B2O3 [P3121] was studied in HSE06, where its calculated least direct gap equals 8.28 eV.
monoclinic ordered Ga1.5Al1.5O4 [Cm] was studied in HSE06, where its calculated least direct gap equals 3.41 eV.
monoclinic F2LaN3 [P2_1/m] was studied in r2SCANh, where its calculated least direct gap equals 5.47 eV, its calculated band gap with spin-orbit coupling equals 5.33 eV, its density equals 3.76 g/cm³ and its energy above competing phases equals 201 meV/atom.
Within HSE06, tetragonal AlCuHg2Te4 [I-4] is found to have a calculated least direct gap of 0.98 eV, a density of 6.68 g/cm³ and an energy above competing phases of 2 meV/atom.
Within HSE06, K2CdBr2Cl2 [Ama2] is found to have a calculated least direct gap of 4.96 eV.
Within HSE06, α-Ga4GeO8 is found to have a calculated least direct gap of 4.27 eV.
triclinic B3F10NO [P1] was studied in HSE06, where its calculated least direct gap equals 5.28 eV.
trigonal gallium orthovanadate (GaVO4) [P3_121] was studied in HSE06, where its calculated least direct gap equals 5.11 eV.
In experiments on Zn2GeO4 (R-3), the band gap is 4.68 eV. Within HSE06, tetragonal zinc orthogermanate (Zn2GeO4) [I-42d] is found to have a calculated least direct gap of 3.89 eV.
Within HSE06, YNbCo2Sb2 [P-4m2] is found to have a calculated least direct gap of 1.77 eV.
Within HSE06, rhombohedral beryllium phosphorus nitride (BeP2N4) [R-3] is found to have a calculated least direct gap of 5.88 eV.
T′-phase lanthanum copper oxide was studied in r2SCAN+U, where its calculated least direct gap equals 1.04 eV.
Experimentally, Al0.5Ga1.5O3 (alloy, monoclinic beta, C2/m) has a band gap of 5.15 eV (film, XPS energy loss onset). Ga3AlO6 [R-3] was studied in HSE06, where its calculated least direct gap equals 5.42 eV and its calculated band gap with spin-orbit coupling equals 5.21 eV.
CuAuSc2S4 [Pmc21] was studied in r2SCANh, where its calculated least direct gap equals 2.34 eV and its density equals 5.04 g/cm³.
Within r²SCAN, trigonal Ga2Se3Sn [P3m1] is found to have a calculated least direct gap of 1.47 eV and a calculated band gap with spin-orbit coupling of 1.45 eV.
Within HSE06, rhombohedral SbScSe3 [R3m] is found to have a calculated least direct gap of 1.39 eV.
Experiment gives In0.2Al0.8N (alloy, P63mc) a band gap of 4.24 eV (film, along c, 300 K, spectroscopic ellipsometry) and a band gap of 4.44 eV (film, in the basal plane, 300 K, spectroscopic ellipsometry). Within HSE06, orthorhombic ordered In0.2Al0.8N [Cmc2_1] is found to have a calculated least direct gap of 4.17 eV, a calculated band gap with spin-orbit coupling of 4.17 eV, a density of 4.33 g/cm³ and an energy above competing phases of 39 meV/atom.
triclinic I3InNb [P-1] was studied in HSE06, where its calculated least direct gap equals 0.76 eV.
Within HSE06, trigonal BaCu2SnTe4 [P3_121] is found to have a calculated least direct gap of 1.17 eV.
Be5Te4S [I-4m2] was studied in HSE06, where its calculated least direct gap equals 2.47 eV.
Within HSE06, triclinic cesium orthotitanate (Cs4TiO4) [P-1] is found to have a calculated least direct gap of 3.95 eV and a calculated band gap with spin-orbit coupling of 3.85 eV.
LaAgTi2O6 [R32] was studied in HSE06, where its calculated least direct gap equals 3.03 eV.
Within HSE06, rhombohedral SiTe3Y [R-3] is found to have a calculated least direct gap of 1.83 eV.
As measured, SrTaO2N (I4/mcm) has an optical gap of 2.1 eV (powder, diffuse reflectance onset). As measured, SrTaO2N (perovskite, I4/mcm) has an optical gap of 2.1 eV (powder, 298 K, diffuse reflectance onset). monoclinic strontium tantalum oxynitride (SrTaO2N) [Cc] was studied in r2SCANh, where its calculated least direct gap equals 2.33 eV, its calculated band gap with spin-orbit coupling equals 2.27 eV, its density equals 7.98 g/cm³ and its energy above competing phases equals -36 meV/atom.